Calculated properties

Task: estimate the DFT-PBEsol result for RbTiPO5 [Pna21].
Answer: average volume per atom 14 A^3/atom
In experiments on it, the volume is 13.91 Å³/atom (293 K, diffraction).

Q: What does DFT (r2SCAN) give for Ge2Ga2S5 [P-3m1, no. 164] (remark: doubtful: it includes the strain energy of another functional's geometry)?
A: The formation enthalpy is -0.4 eV atom⁻¹.

Q: What does DFT (r2SCAN) give for InCu4Au [Cmmm, no. 65] (at the lattice parameters of AuAg4In)?
A: The average nearest-neighbor distance ⟨dNN⟩ is 2.690 Å and the average nearest-neighbor distance at the 12-coordinate Cu site is 2.887 Å.

Task: estimate the PET-OMat-S (machine-learned potential) result for Ga4AlNP4 [R3m, no. 160] (-4.5% biaxial (0001) strain at constant perpendicular cell length).
Answer: strain energy 53.72 meV atom⁻¹ and average in-plane normal stress (+ tensile, − compressive) -11.18 GPa

Task: estimate the DFT-PBEsol result for CoMn7 [I4/mmm, no. 139].
Answer: electronic DOS in a window of about ±0.2 eV centered on the Fermi energy 1.188 states/eV per atom, spin polarization near the Fermi level 3.78 % and largest atomic spin magnetic moment 1.713 μ_B

Task: estimate the BLYP result for Ca2MgO3 [Immm].
Answer: B0 111 GPa

Task: estimate the OFR2 result for Hg4CaSr5 [P4/mmm, no. 123].
Answer: electronic DOS in a window of about ±0.2 eV centered on the Fermi energy 0.775 states/eV per atom

Task: estimate the TASK result for C20H14S2 [P21/c, no. 14] (under an applied pressure of 4 GPa).
Answer: calculated bandgap energy 1.1 eV

Task: estimate the DFT (r2SCAN) result for Nb2Pd2GeSi [Pmc21].
Answer: formation enthalpy -0.6 eV atom⁻¹

Task: estimate the DFT (r2SCAN) result for AlGaN2 [Cm, no. 8] (under biaxial strain of +1.5% in the (100) plane).
Answer: effective mass of electrons 0.25 m_e

Task: estimate the SevenNet-l3i5+D3(BJ) (machine-learned potential) result for SeO3 [P-421c, no. 114] (under an applied pressure of 2 GPa).
Answer: average volume per atom 14 A^3/atom
Experiment gives SeO3 (P-421c) at ambient pressure a volume of 15.32 Å³/atom (diffraction).

Q: What does PET-OMAD-S (machine-learned potential) give for NiHfGe2 [Pmn21, no. 31] (under biaxial strain of +3% in the (100) plane)?
A: The strain energy is 13.49 meV atom⁻¹ and the average in-plane normal stress (+ tensile, − compressive) is 4.158 GPa.

Q: What does rev-vdW-DF2 give for Hf3ZrS8 [C2/m]?
A: The total-energy difference E − E(ordered R-3m) is 0.007 meV atom⁻¹.

Task: estimate the MACE-MPA-0 (machine-learned potential) result for LuSbO4 [P21/c].
Answer: formation enthalpy -2.6 eV atom⁻¹

Task: estimate the DFT-PBEsol result for Hf [Im-3m].
Answer: average volume per atom 21 A^3/atom
Measurements on Hf (P63/mmc) find a volume of 22.35 Å³/atom (diffraction).

Task: estimate the AM05 result for PtCaN [P42/mmc, no. 131] (remark: doubtful: it includes the strain energy of another functional's geometry).
Answer: formation enthalpy -0.7 eV atom⁻¹